## tetragonal mercury tungstate [I4<sub>1</sub>/a, tetragonal]
HSE06 results
cell volume per atom: 13 Å^3/atom
lab value: HgWO4 (C2/c): volume 13.47 Å³/atom (295 K, diffraction)

## tetragonal Ge<sub>5</sub>Sn [I-4m2, tetragonal]
GFN1-xTB (tight binding) results
cell volume per atom: 26 Å^3/atom

## inverse Heusler Fe<sub>2</sub>CoGa
PBEsol results
cell volume per atom: 11 Å^3/atom
lab value: Fe2CoGa (Fm-3m): volume 11.99 Å³/atom (diffraction)

## InGaAl3P5 [R3m]
PET-MAD-S 1.6 (machine-learned potential) results
cell volume per atom: 21 Å^3/atom

## Ca2Cu4Te3Se [Cm]
SevenNet-l3i5 (machine-learned potential) results
cell volume per atom: 23 Å^3/atom

## Mg3Zn2O5 [R-3m], +1.6% biaxial strain in the (0001) plane
rigid-ion Morse (force field) results
cell volume per atom: 10 Å^3/atom

## tetragonal Ba<sub>3</sub>Lu<sub>2</sub>O<sub>7</sub> [I4/mmm, tetragonal], at 6 GPa
r2SCAN results
cell volume per atom: 16 Å^3/atom

## SrO3 [Aea2]
SevenNet-0+D3(BJ) (machine-learned potential) results
cell volume per atom: 14 Å^3/atom

## rhombohedral In<sub>2</sub>GaAl<sub>2</sub>P<sub>5</sub> [R3m, rhombohedral]
r²SCAN+D3(BJ)-ATM results
cell volume per atom: 22 Å^3/atom

## cubic HfAuCu<sub>4</sub> [F-43m, cubic]
HSE06 results
cell volume per atom: 14 Å^3/atom

## Ba2Zn2SnAs [P-6m2]
PBEsol results
cell volume per atom: 28 Å^3/atom

## trigonal VMoAs<sub>2</sub> [P-3m1, trigonal]
r2SCAN results
cell volume per atom: 16 Å^3/atom